First-principles data

1. orthorhombic TlVO2(SeO3) in Pna2_1: r2SCAN meta-GGA ΔEf -1.61 eV per atom
2. Pd8P in P4/nmm: r2SCAN meta-GGA ΔEf -0.24 eV per atom
3. cubic Ra3SbO in Pm-3m: r²SCAN+rVV10 net magnetization 0.00 μ_B/atom
4. tetragonal TaO(PO4) in P4/nmm, ion: Mn4+: r²SCAN+U, scaled to measurement r2SCAN+U photon energy of the ²E_g → ⁴A_2g line of tetravalent manganese 1.64 eV
5. tetragonal ZrCuSi2 in P4/nmm, (111)-oriented surface: r2SCAN meta-GGA (remark: on (111), nearest to Cu and Zr) ΔE‡_diss(NH3*, r²SCAN) 1.14 eV, NH3 dissociation TS energy (r2SCAN) -0.08 eV
6. hexagonal Lu2O2S in P6_3/mmc: r2SCAN meta-GGA bulk elastic modulus 138 GPa
7. monoclinic Hg2CrO5 in P2_1/c: r²SCAN+U average volume per atom 15.4 A^3/atom
8. K5Tl(IO3)6 in P3: r2SCAN meta-GGA net magnetization 0.00 μ_B/atom
9. demicheleite-(Br) (BiSBr): a fit to the RPA's screening (on r²SCAN's bands) screening wave vector 1.21 Å⁻¹
10. monoclinic Li3TcO5 in Pc: HSE06 hybrid DFT computed bandgap energy 2.95 eV
11. orthorhombic BaLuInO4 in Pnma: HSE06 hybrid DFT computed smallest direct gap 4.53 eV
12. tetragonal Nb4VSn2Si in I4/mcm: DFT (PBEsol) average volume per atom 17.1 A^3/atom
13. three-coordinate oxygen vacancy neighboring titanium in HfO2 at a relative chemical potential Δμ(O) of −2.8 eV: our DFT code (r²SCAN, Freysoldt) (remark: Fermi level 2 eV below the conduction edge) formation energy E_f 2.86 eV
14. 6R-PbI2 in R-3m: r²SCAN+rVV10 ρ 5.99 g/cc, decomposition energy (negative if stable) -731 meV per atom, E_coh per atom 2.73 eV per atom; vs measured: PbI2 (2H, P-3m1): density = 6.16 g/cm³; PbI2 (P-3m1): cohesive energy = 140.5 kcal/mol (298 K)
15. Y3Nb2Si3 in P63/mcm: DFT (PBE) ΔEf -0.64 eV per atom
16. titanite-type CaSi2O5 in C2/c: r2SCAN meta-GGA computed smallest direct gap 6.06 eV
17. Na4MgGe2Se6 in C2: a fit to the RPA's screening (on r²SCAN's bands) screening wave vector 1.16 Å⁻¹
18. cubic Ba2Pt in Fm-3m, (111)-oriented surface: r²SCAN+rVV10 surface energy γ 0.46 J/m²
19. triclinic Pt4AgGe in P-1: r2SCAN meta-GGA net magnetization 0.00 μ_B/atom
20. CrVO4-type InPO4: DFT (PBEsol) ΔEf -2.08 eV per atom
21. orthorhombic Ti2VSi5Sb in Pmmn: r2SCAN meta-GGA ρ 5.07 g/cc, decomposition energy (negative if stable) 53 meV per atom, E_coh per atom 4.90 eV per atom, electronic density of states at the Fermi level N(EF) 0.23 per eV per atom
22. rutile ZnF2 in P42/mnm: r2SCAN meta-GGA ρ 4.96 g/cc, decomposition energy (negative if stable) -2559 meV per atom, E_coh per atom 3.67 eV per atom; vs measured: density = 4.95 g/cm³ (298 K), cohesive energy = 244.8 kcal/mol (298 K, atomization enthalpy)
23. monoclinic Zn2P2S6 in C2/m: HSE06+D3 computed bandgap energy 3.30 eV; vs measured: band gap = 3.5 eV
24. tetragonal SrNi2Si2 in I4/mmm: r2SCAN meta-GGA ρ 5.19 g/cc, decomposition energy (negative if stable) 23 meV per atom, E_coh per atom 4.65 eV per atom, electronic density of states at the Fermi level N(EF) 0.57 per eV per atom
25. Si: silicon with 1 C and 3 O added, and 1 Si removed, structure 5bf772: our DFT code (PBEsol) ΔE vs. initial structure -0.20 eV
26. Nb-doped (10^19.5 cm⁻³) WSe2 alloyed with 40% WS2 and grown at 700 °C with an anion share of 0.8: VASP (PBEsol) log₁₀(p/cm⁻³) 19.17, supersaturation Δμ -0.631 eV
27. brannerite CdV2O6: r²SCAN+rVV10 ΔEf -2.34 eV per atom
28. B(CH3)(SCH3)2 precursor at a process temperature of 150 °C: our DFT code (PBE-D3) E_saddle (oxide) 0.46 eV, ΔE_rxn on oxide -0.33 eV, log10 of the selectivity toward oxide -1.56, log10 of the dose required to coat the hole (Pa·s) 6.20
29. LaBi2O4I in P4/mmm: r2SCAN meta-GGA (remark: no self-trapped carrier was found) self-trapping energy of the electron polaron 0.00 eV
30. triclinic HgCd2Cl6 in P-1, (001)-oriented surface, against: Si: HSE06, with the vacuum from r²SCAN+rVV10 IP (HSE06) 8.53 eV, HSE06 electron affinity 4.46 eV
31. monoclinic VP2 in C2/m, (20-1)-oriented surface: r2SCAN meta-GGA Ea(H2(g) dissociative adsorption, r2SCAN) 0.50 eV, r2SCAN final-state (FS) energy of H2 split into neighbouring adsorbates -0.75 eV, H2 dissociation TS energy (r2SCAN) 0.50 eV
32. cubic LaPd in Fm-3m: DFT (PBE) average volume per atom 27.7 A^3/atom